| Compound | Space group | Case | Functional | Remark | Result | expt. |
|---|---|---|---|---|---|---|
| CdI2-type MgCl<sub>2</sub> | - | neutral interstitial chlorine, under +1% of biaxial strain in the (0001) plane, 72-atom cell, Mg-rich | rVV10 | - | defect formation energy 5.49 eV | - |
| ordered Mg<sub>0.5</sub>Zn<sub>0.5</sub>O | #123 | - | GGA-PBE | - | static permittivity 17.8 | - |
| alpha-GeS | - | two-dimensional (2D) nanosheet, 2 layers | PBE0@PBE | - | calculated band gap 2.75 eV | GeS (Pnma): band gap = 1.6 eV (nanostructure, 60 layers, absorption edge) |
| K2Na2PCl | Pmn21 | - | WC | - | volume 28.1 Å³ per atom | - |
| (001)-oriented rock-salt MgSe surface | #225 | 13.6 Å film | PW91 | doubtful: it includes the strain energy of another functional's geometry | surface energy 0.36 J/m² | - |
| (001)-oriented cubic TiC surface | - | 10.7 Å film | r2SCAN+rVV10 | doubtful: it includes the strain energy of another functional's geometry | surface energy 2.09 J/m² | TiC (Fm-3m): mean surface energy = 1.19 J/m² (polycrystal) |
| Ge2SiN4 | P21/m | (010) surface, 7.6 Å film | HSE06@PBE | - | calculated band gap 2.17 eV | - |
| (11-20)-oriented Al<sub>2</sub>NP surface | #156 | 7.0 Å film | revPBE | doubtful: it includes the strain energy of another functional's geometry | surface energy 0.25 J/m² | - |
| ordered Al<sub>1.5</sub>Ga<sub>0.5</sub>O<sub>3</sub> | #146 | neutral aluminum vacancy defect (site 3 of 3), 40-atom cell, from the pure elements | MACE-MPA-0 (machine-learned potential) | - | defect formation energy 11.81 eV | - |
| ordered In<sub>0.75</sub>Ga<sub>0.25</sub>P<sub>0.25</sub>Sb<sub>0.75</sub> | #25 | neutral antisite gallium on the antimony sublattice (site 2 of 3), 32-atom cell, from the pure elements | r²SCAN | doubtful: it includes the strain energy of another functional's geometry | defect formation energy 1.34 eV | - |
| ordered Mg<sub>0.25</sub>Zn<sub>0.75</sub>SiO<sub>3</sub> | #5 | - | MACE-MPA-0 (machine-learned potential) | - | energy of formation -2.54 eV per atom | - |
| GaAlAsP | Cm | (010) surface, 17.7 Å film | GGA-PBEsol | - | calculated band gap 0.90 eV | - |
| TiTaO<sub>4</sub> (titanium tantalum oxide) | #65 | - | GGA-PBEsol | - | largest spin moment on one atom 0.391 μB | - |
| FeB-type TiSi | Pnma | (001) surface, 5.0 Å film | GGA-PBEsol | doubtful: it includes the strain energy of another functional's geometry | surface energy 2.62 J/m² | - |
| TiNbGe<sub>2</sub> (titanium niobium germanide) | #65 | tantalum on the titanium site, 25% Ta | r²SCAN | - | lattice constant a 3.631 Å; lattice constant b 4.775 Å; lattice constant c 7.612 Å; mean distance from the doped site to its 4 nearest neighbours 2.629 Å; change in volume per atom 0.559 % | - |
| InGaAl2O6 | R3 | - | RPBE | doubtful | hole mass (harmonic mean over directions) 1.736 m_e | - |
| ordered Ge<sub>0.25</sub>Si<sub>0.75</sub> | #160 | - | PW91 | - | calculated band gap 0.53 eV | - |
| 2H beta-GaSe | - | two-dimensional (2D) nanosheet, 3 layers | PBE+D3(BJ) | - | cleavage energy 0.31 J/m² | - |
| ZrWC<sub>2</sub> (zirconium tungsten carbide) | #187 | (11-20) face, 7.6 Å film | GGA-PBEsol | - | surface energy 2.73 J/m² | - |
| Bi2GeO5 | Cmc21 | neutral Bi vacancy, 32-atom cell, from the pure elements | SevenNet-l3i5 (machine-learned potential) | - | defect formation energy 6.47 eV | - |
| ScInAlN<sub>3</sub> (scandium indium aluminum nitride) | #156 | neutral antisite indium on the aluminum sublattice, 24-atom cell, from the pure elements | PET-OMat-S (machine-learned potential) | - | defect formation energy 3.25 eV | - |
| Nb<sub>2</sub>WRuN<sub>3</sub> (niobium tungsten ruthenium nitride) | #44 | - | GGA-PBEsol | - | energy of formation -0.59 eV per atom | - |
| InTaO<sub>4</sub> (indium tantalum oxide) | #63 | - | GGA-PBEsol | - | volume 14.8 Å³ per atom | InTaO4 (P2/c): volume = 11.98 Å³/atom (diffraction) |
| Ni2AsBi | P-6m2 | - | PET-OMat-S (machine-learned potential) | - | volume 17.1 Å³ per atom | - |